We ran DFT-PBEsol on rhombohedral La$_{2}$CoMnO$_{6}$ (remark: without LO-TO splitting) and found that its ω$_{max}$(Γ) is 613 1/cm. Experimentally, La2CoMnO6 (P21/c) has a highest zone-centre phonon of 646 cm⁻¹ (polycrystal, 300 K, Raman). We ran PET-MAD-S 1.6 (machine-learned potential) on orthorhombic Pb$_{3}$CdS$_{4}$ in No. 44 (remark: without LO-TO splitting) and found that its ω$_{max}$(Γ) is 259 1/cm. We ran DFT-PBEsol on tetragonal SrCa$_{2}$Zn$_{3}$ in No. 123 (remark: without LO-TO splitting) and found that its ω$_{max}$(Γ) is 172 1/cm. When Sc2PdAg in P4/mmm is calculated with PET-MAD-S 1.6 (machine-learned potential) (remark: without LO-TO splitting), the ω$_{max}$(Γ) is 233 1/cm.